{"compound": "HfTi2VO8", "space_group": "C222", "system": "+1.6% (100) biaxial strain, out-of-plane dimension fixed", "method": "DFT-LDA", "calculated bandgap energy [eV]": 0.00}
{"compound": "NaZr2Cl6", "space_group": "P-31m", "method": "DFT (PBEsol)", "calculated bandgap energy [eV]": 0.00}
{"compound": "Bi4Sb2Se9", "space_group": "Cm", "method": "M05-2X", "calculated bandgap energy [eV]": 2.67}
{"compound": "RhAgCu2", "space_group": "Pmm2", "method": "WC", "calculated bandgap energy [eV]": 0.00}
{"compound": "tantalum digermanide", "space_group": "P4/nmm", "method": "DFT (PBEsol)", "calculated bandgap energy [eV]": 0.00, "measured": "TaGe2 (C40, P6222): band gap = 0 eV (a metal, no gap)"}
{"compound": "InAl2Sb3", "space_group": "Imm2", "system": "applied [010]–[100] shear of +2.25%", "method": "DFT (PBEsol)", "calculated bandgap energy [eV]": 0.76}
{"compound": "PtCo2", "space_group": "Fd-3m", "system": "tetrahedral magnetic structure", "method": "DFT (PBEsol)", "calculated bandgap energy [eV]": 0.00}
{"compound": "Sr2Mn4SnSi3", "space_group": "Amm2", "method": "HSE06 hybrid DFT", "calculated bandgap energy [eV]": 0.00}
{"compound": "Cd5SSeTe3", "space_group": "R3m", "system": "R3m ordering, 7% unlike pairs", "method": "r2SCAN meta-GGA", "calculated bandgap energy [eV]": 0.52}
{"compound": "MoCo7", "space_group": "P-6m2", "method": "HSE12s", "remark": "doubtful: the cell isn't fully relaxed", "calculated bandgap energy [eV]": 0.00}
{"compound": "MnGa4", "space_group": "Im-3m", "system": "+2% (110) biaxial strain, out-of-plane dimension fixed", "method": "HSE06 hybrid DFT", "remark": "not the ground state", "calculated bandgap energy [eV]": 0.00, "measured": "unstrained MnGa4 (Im-3m): band gap = 0 eV (a metal, no gap)"}
{"compound": "AgCo4MnSe8", "space_group": "F-43m", "method": "HSE06 hybrid DFT", "calculated bandgap energy [eV]": 0.00}